When Pd2Si (palladium silicide) (space group No. 194) (external pressure of 20 GPa) is calculated with vdW-DF, the density of states within about 0.2 eV of the Fermi energy is 0.393 states/eV per atom.
When PbSnSeTe (space group No. 25) (biaxially strained by +2.4% in the (001) plane, cell otherwise fixed) is calculated with SOGGA, the calculated energy gap is 0.00 eV.
When In2TeO6 (space group Cmce) is calculated with PBEsol, the 589 nm reflectivity is 18.43 %, the n(589 nm) is 2.470, the 589 nm extinction coefficient is 0.270, the n(193 nm) is 2.166 and the 193 nm extinction coefficient is 0.614.
When CaCu2SiSe3Te (space group No. 40) is calculated with PBEsol (remark: doubtful), the hole eff. mass (directional harmonic avg.) is 0.314 mₑ.
We ran r²SCAN on pyrite-type silica (space group No. 205) and found that its modulus of rigidity (Hill average) is 243.2 GPa, its Hill-averaged Young's modulus is 592.7 GPa, its C11 is 696.2 GPa, its C12 is 178.6 GPa and its C44 is 233.3 GPa. In the lab, SiO2 (amorphous) shows a Young's modulus of 70 GPa (293 K). In the lab, SiO2 (amorphous, silica glass) shows a shear modulus of 31.2 GPa.
We ran r2SCAN+rVV10 on LaMnAl6 (space group No. 123) (spin-unpolarized) (remark: doubtful: it includes the strain energy of another functional's geometry) and found that its energy relative to the FM-initialized state is 948.5 meV per Mn atom.
We ran PBEsol on Al4B3As7 (space group No. 160) and found that its E_f is -0.03 eV atom⁻¹.
We ran PBEsol on K2Hg2STeSe (space group Cm) and found that its average electron effective mass is 0.12 mₑ.
When Ag2SiS3 (space group No. 9) is calculated with PET-OMat-S (machine-learned potential), the E_f is -0.37 eV atom⁻¹.
When Ta3RhFe2Al3 (space group P-62m) (on the lattice of Hf3RhFe2Al3) is calculated with r²SCAN, the C13 is 98.99 GPa, the C33 is 141.4 GPa, the C44 is 102.3 GPa, the maximum site-projected spin moment is 1.751 μ_B, the polycrystalline Poisson's ratio ν (Hill average) is 0.272 and the longitudinal sound speed in the polycrystalline material is 4.488 km/s.
We ran PBEsol+DMFT on Mn3Pd4In (space group No. 139) (external pressure of 8 GPa) (remark: not the ground state) and found that its maximum PM-phase persistent d-shell moment is 3.875 μ_B and its max. d-shell μ_inst is 3.970 μ_B.
We ran LDA on Cd3Hg3S2Te4 (space group P3m1) and found that its volume is 29.4 Å³ per atom.
We ran HSE06+D3(BJ) on C13H12N2O2 (space group No. 2) (external pressure of 2 GPa) and found that its calculated energy gap is 3.50 eV.
When Rb3SbF6 (space group R3) (-2% biaxial strain in the (0001) plane) is calculated with PBEsol, the volume is 20.4 Å³ per atom.
We ran SCAN on V2Pt3 (space group No. 139) and found that its density of states within about 0.2 eV of the Fermi energy is 0.614 states/eV per atom.
We ran PBEsol on AlPb2TaO6 (space group No. 225) and found that its average electron effective mass is 0.26 mₑ.
We ran GAM on YHg2Al2 (space group No. 139) and found that its E_f is 0.35 eV atom⁻¹.
When Ca5P8 (space group C2/m) (+2% biaxial strain in the (001) plane) is calculated with r²SCAN, the average electron effective mass is 0.51 mₑ.
We ran r²SCAN on Pb4GeSi7 (space group P3m1) and found that its density of states within about 0.4 eV of the Fermi energy is 0.329 states/eV per atom.
When UNiGa5 (space group No. 123) is calculated with HSEsol (remark: not the ground state; doubtful: the cells may be in different spin or electronic states, so their differences needn't come from the stated change), the density of states within about 0.2 eV of the Fermi energy is 0.268 states/eV per atom.
When ordered W0.5Mo0.5Ru (space group No. 123) is calculated with r²SCAN, the Debye temperature (elastic) is 421.4 K.
We ran SCAN+rVV10 on La2Zr2O7 (lanthanum zirconate) (space group No. 227) (ε_biax = +1.2% in the (111) plane) and found that its calculated energy gap is 4.51 eV.
We ran r²SCAN on ordered CdS0.75Te0.25 (space group No. 12) and found that its mean Cd-site bond distance (CN = 6) is 2.823 Å.
We ran r2SCAN+D3(BJ) on In2Al3NP4 (space group R3m) and found that its calculated smallest valence-to-conduction band gap at the same k-point is 0.147 eV.
We ran r²SCAN on BaNbP2O8 (space group No. 164) ([0001], [1-100] shear strain component = +2.25%) and found that its strain energy is 0.860 meV per atom and its shear stress τ is 0.821 GPa.
When davemaoite (calcium metasilicate) (space group No. 221) is calculated with PBEsol, the calculated smallest valence-to-conduction band gap at the same k-point is 5.019 eV.
We ran PBEsol on BaAsF (space group No. 63) and found that its volume is 23.2 Å³ per atom.
When Co2FeSi (space group Fm-3m) is calculated with LDA, the mean Fermi velocity ⟨v_F⟩ is 1.922 10⁵ m/s, the spin polarisation near the Fermi level is -72.14 % and the maximum site-projected spin moment is 2.685 μ_B. Experimentally, Co2FeSi (Fm-3m) has an ordered moment of 2.6 μB (L2_1 full Heusler, for Fe, 300 K, XMCD at L2).
We ran r²SCAN on SnGe5S6 (space group No. 10) and found that its volume is 20.4 Å³ per atom.
When FeIr4 (space group No. 12) (ε_biax = -2% in the (001) plane) is calculated with HSE06, the magnetization M is 0.00 μB per atom.
We ran ωB97X on CdS (cadmium sulfide) (space group No. 152) and found that its calculated energy gap is 6.02 eV. When CdS (phase not stated) is measured, the band gap is 2.4 eV (bulk crystal).
When Hf2Co6B (space group No. 225) (ε_biax = +0.75% in the (001) plane) is calculated with PBEsol, the calculated density is 11.61 g/cm^3, the ⟨d_NN⟩ is 2.095 Å, the distance from boron to the closest atom in its first coordination shell is 1.935 Å, the largest B–ligand distance in the first coordination shell is 1.949 Å and the ε_⊥ (normal to the (001) plane) is -0.705 %.